First-principles data

rhombohedral CaCuAl$_4$Ge$_2$ [R$\bar{3}$m] / hybrid DFT (HSE06) / electronic density of states near the Fermi level (within about 0.2 eV) 0.157 states/eV per atom
Cu3SbSe4 [Pmm2] / hybrid DFT (HSE06) / computed band gap 0.0 eV [expt.: Cu3SbSe4 (I-42m): band gap = 0.31 eV]
tetragonal BaSnCl$_4$ [P4/mmm] / DFT (PBEsol) / Debye characteristic temperature from elastic data 189.2 K
rock-salt stannous sulfide [Fm$\bar{3}$m] / DFT (PBEsol) / formation energy per atom -0.5 eV per atom [expt.: SnS (herzenbergite, Pnma): formation enthalpy = -24 kcal/mol]
tetragonal TaPt$_3$ [I4/mmm] / MACE-MPA-0 (machine-learned potential) / G$_{VRH}$ 106.1 GPa / modulus of elasticity (Hill average) 283.4 GPa / C$_{11}$ 398.9 GPa / C$_{12}$ 232.1 GPa / C$_{13}$ 225.8 GPa / C$_{33}$ 412.9 GPa
orthorhombic KAg$_3$ZrSe$_2$S$_2$ [Cmm2] / hybrid DFT (HSE06) / electron effective mass m* 0.33 mₑ
Ag2CdSnSSe3 [Amm2] / MACE-MPA-0 (machine-learned potential) / formation energy per atom -0.3 eV per atom
monoclinic LaY$_2$Al$_3$O$_9$ [Cm] / MACE-MPA-0 (machine-learned potential) (remark: without LO-TO splitting) / highest-frequency Γ mode without LO–TO splitting 815 cm⁻¹
tetragonal Ta$_5$Ga$_3$ [I4/mcm], -0.8% (110) biaxial strain / GAM / computed band gap 0.0 eV
Cd4ZnS5 [I-4m2], -2.4% biaxial strain in the (001) plane / BEEF-vdW (remark: doubtful) / imaginary part of the refractive index at 589 nm 0.272
rhombohedral TaW$_2$N$_3$ [R32] / PET-MAD-S 1.6 (machine-learned potential) / C$_{44}$ 127.1 GPa / isotropic Poisson ratio (VRH) 0.295 / aggregate compressional wave velocity V$_P$ 5.677 km s⁻¹ / transverse elastic wave velocity in the polycrystal 3.063 km s⁻¹ / Debye characteristic temperature from elastic data 467.0 K
trigonal Pb$_6$IrO [P$\bar{3}$1m] / hybrid DFT (HSE06) / computed band gap 0.0 eV
tetragonal Fe$_2$Ni$_9$Pb [P4/mmm] / DFT (r2SCAN) / magnetization M 1.0 μ_B/atom
monoclinic Sn$_2$TaTe$_6$ [C2/m] / rev-vdW-DF2 / formation energy per atom -0.2 eV per atom
orthorhombic Hf$_2$TiSiO$_8$ [Cmm2], -2% (001) biaxial strain / SevenNet-0 (machine-learned potential) / strain energy per atom 9.669 meV per atom / average of the two in-plane principal stresses (tension taken as positive) -7.216 GPa
CrNi2S4 [P-1] / DFT (PBEsol) (remark: not the ground state) / electronic density of states near the Fermi level (within about 0.4 eV) 0.618 states/eV per atom / maximum local spin moment 1.749 μB